| formula | symmetry | system | theory | remark | result | expt. |
|---|---|---|---|---|---|---|
| Ga3 K2 | I4/mmm | neutral K vacancy (VK) (16-fold site), 30-atom cell | r²SCAN | - | calculated max. energy gap near EF 0.527 eV; calculated HOMO-LUMO gap 0.000 eV | - |
| WMo3S8 | Pmm2 | neutral S vacancy (site 4 of 4), 24-atom cell | GFN1-xTB (tight binding) | doubtful: it relaxed to a cell whose proportions differ from the given one's by over 8% | calculated max. energy gap near EF 0.419 eV; calculated HOMO-LUMO gap 0.419 eV | - |
| Mg1 O3 Si1 | C2/m | neutral O vacancy (VO) (next to 1 Si), 30-atom cell | HSE06@PBE | - | calculated max. energy gap near EF 4.339 eV; calculated HOMO-LUMO gap 4.339 eV | undoped Mg1 O3 Si1 (enstatite, Pbca): band gap 8.8 eV (300 K, normal-incidence specular reflectance) |
| C2 Si1 Ti1 | R3m | - | PBE0 | - | calculated max. energy gap near EF 2.849 eV; calculated HOMO-LUMO gap 2.849 eV | - |
| Cd1 Cl6 Ti1 | - | sheet | HSE06 | - | calculated max. energy gap near EF 3.429 eV; calculated HOMO-LUMO gap 3.429 eV | - |
| S2 Sn1 | - | neutral S antisite on the Sn site (SSn) in a sheet, 36-atom cell | HSE06@PBE | - | calculated max. energy gap near EF 2.093 eV; calculated HOMO-LUMO gap 2.093 eV | - |
| Cl4 K2 Pd1 | P4/mmm | Na at the K position (NaK), 1 in 8 | HSE06@PBE | doubtful | calculated max. energy gap near EF 2.938 eV | undoped Cl4 K2 Pd1 (P4/mmm): optical gap 1.83 eV (single crystal, 8 K, optical absorption) |
| C2 Hf1 Si1 | R3m | neutral Si vacancy (VSi), 28-atom cell | PBEsol | doubtful: the moment doesn't fit the electron count, so bands are partly filled on this k-mesh | calculated max. energy gap near EF 0.822 eV; calculated HOMO-LUMO gap 0.000 eV | - |
| Mg2 O3 Zn1 | P-3m1 | - | PBEsol+D3(BJ) | - | calculated max. energy gap near EF 3.063 eV; calculated HOMO-LUMO gap 3.063 eV | - |
| Se5 Te1 | P1 | neutral Se vacancy (VSe) (site 5 of 5), 30-atom cell | r²SCAN | doubtful | calculated max. energy gap near EF 0.359 eV; calculated HOMO-LUMO gap 0.000 eV | - |
| 6H-ZnSe | P63mc | - | PBEsol | - | calculated max. energy gap near EF 1.262 eV; calculated HOMO-LUMO gap 1.262 eV | ZnSe (F-43m): band gap 2.7 eV (p-type) |
| layered LiNbO2 | - | F at the O position (FO), 1 in 16 | HSE03 | doubtful: the moment doesn't fit the electron count, so bands are partly filled on this k-mesh | calculated max. energy gap near EF 0.265 eV; calculated HOMO-LUMO gap 0.000 eV; total magnetization of the cell 0.556 Bohr magnetons; largest atomic spin magnetic moment 0.124 Bohr magnetons | - |
| beta-Si3N4 | P63/m | neutral N vacancy (site 1 of 2), 28-atom cell | PBE | - | calculated max. energy gap near EF 1.069 eV; calculated HOMO-LUMO gap 0.000 eV | undoped Si3N4 (amorphous): band gap 5.0 eV (298 K) |
| chalcopyrite BeSnAs2 | - | Si at the Sn position (SiSn), 1 in 8 | HSEsol | - | calculated max. energy gap near EF 1.339 eV; calculated HOMO-LUMO gap 1.339 eV | - |
| Na3 O4 V1 | I-42m | under +2.4% of biaxial strain in the (001) plane | HSE06 | - | calculated max. energy gap near EF 5.476 eV; calculated HOMO-LUMO gap 5.476 eV | - |
| Ga1 O3 Sc1 | Cm | neutral Ga vacancy (VGa) (6-fold site), 30-atom cell | PBE | - | calculated max. energy gap near EF 3.118 eV; calculated HOMO-LUMO gap 0.000 eV | - |
| Sn2PtSSe5 | - | In substituting for Sn (next to 1 S and 5 Se) in a sheet, 25% In | PBEsol | - | calculated max. energy gap near EF 0.800 eV; calculated HOMO-LUMO gap 0.000 eV | - |
| Al1 Ga1 Mg1 O4 | Imma | - | PBE+D3(BJ) | - | calculated max. energy gap near EF 3.993 eV; calculated HOMO-LUMO gap 3.993 eV | - |
| Al1 As1 B2 Sb2 | P3m1 | P at the As position (PAs), 1 in 4 | PBE0 | - | calculated max. energy gap near EF 1.983 eV; calculated HOMO-LUMO gap 1.983 eV | - |
| ordered Ga1.5Al0.5O3 | Cm | Pb at the Ga position (PbGa) (site 2 of 3), 1 in 9 | HSE06 | doubtful | calculated max. energy gap near EF 1.353 eV; total magnetization of the cell 1 Bohr magnetons | Ga1.5Al0.5O3 (alloy, monoclinic beta, C2/m): band gap 5.15 eV (film, XPS energy loss onset) |
| WSeS | P-6m2 | Cl substituting for Se (site 1 of 2), 8.33% Cl | r²SCAN | - | calculated max. energy gap near EF 0.395 eV; calculated HOMO-LUMO gap 0.000 eV | WSeS (P3m1): optical gap 1.89 eV (film, 1 layer, 4 K, reflectance contrast and photoluminescence) |
| InGaAlAs3 | Pmm2 | Zn substituting for Al (site 2 of 2), 25% Zn | PBEsol | - | calculated max. energy gap near EF 0.363 eV; calculated HOMO-LUMO gap 0.000 eV | - |
| ordered W0.5Mo0.5Se1.5Te0.5 | P3m1 | - | HSE06@PBE | - | calculated max. energy gap near EF 1.113 eV; calculated HOMO-LUMO gap 1.113 eV | - |
| As1 K4 P1 Zn1 | R3m | - | HSE06 | - | calculated max. energy gap near EF 1.626 eV; calculated HOMO-LUMO gap 1.626 eV | - |
| ordered ZnTe0.25Se0.75 | P-43m | S at the Te position (STe), 1 in 4 | PBEsol | - | calculated max. energy gap near EF 1.045 eV; calculated HOMO-LUMO gap 1.045 eV | - |
| ordered In0.25Al0.75As | P-43m | Pb at the Al position (PbAl), 1 in 12 | r²SCAN | - | calculated max. energy gap near EF 0.751 eV; calculated HOMO-LUMO gap 0.000 eV | - |
| Ga4Se3S | P3m1 | - | HSE06@PBE | - | calculated max. energy gap near EF 1.624 eV; calculated HOMO-LUMO gap 1.624 eV | - |
| ordered Ge0.5Si0.5O2 | I-4 | In at the Si position (InSi), under +2.25% of biaxial strain in the (001) plane, 1 in 4 | PBE | - | calculated max. energy gap near EF 3.726 eV; calculated HOMO-LUMO gap 0.000 eV | - |
| ordered In0.5Ga0.25Al0.25N | Cm | neutral Al antisite on the In site (AlIn) (site 1 of 2), 32-atom cell | PBE | - | calculated max. energy gap near EF 0.834 eV; calculated HOMO-LUMO gap 0.834 eV | - |
| ordered Al0.5In0.5GaO3 | R3 | - | r²SCAN | - | calculated max. energy gap near EF 3.435 eV; calculated HOMO-LUMO gap 3.435 eV | - |
| monoclinic B₁₂GeC₂ | Cm | boron-site zinc (site 2 of 8), 1/24 substitution | PBEsol | - | calculated max. energy gap near EF 1.144 eV; calculated HOMO-LUMO gap 0.000 eV | - |
| Ga6 In1 N8 Y1 | P-42m | Zn at the Ga position (ZnGa) (site 1 of 3), 1 in 12 | PBE | - | calculated max. energy gap near EF 1.040 eV; calculated HOMO-LUMO gap 0.000 eV | - |